Compound & Symmetry & Case & Method & Volume [Å³/atom] & observed \\
\hline
scheelite-type rubidium perrhenate & - & - & DFT (PBEsol) & 18.7 & - \\
Mn2Fe2Ni3 & R3m, no. 160 & under an applied pressure of 5 GPa & DFT (PBEsol) & 10.1 & - \\
iodine trichloride (ICl3) & P-1, no. 2 & - & r2SCAN+D3(BJ) & 29.8 & volume = 30.47 Å³/atom (diffraction) \\
LaPt3 & Pm-3m, no. 221 & - & PET-OMat-S (machine-learned potential) & 19.0 & volume = 16.91 Å³/atom (diffraction) \\
Pd6SbTe2 & I4mm, no. 107 & +1% (001) biaxial strain & HISS & 19.1 & - \\
bcc niobium & - & - & r2SCAN meta-GGA & 18.0 & volume = 18.07 Å³/atom (diffraction) \\
SiGe4 & R-3m, no. 166 & +1% (11-20) biaxial strain & MACE-MPA-0 (machine-learned potential) & 23.0 & - \\
TaCo4Al5 & P4/mmm, no. 123 & +1% (001) biaxial strain & r2SCAN+rVV10 & 12.4 & - \\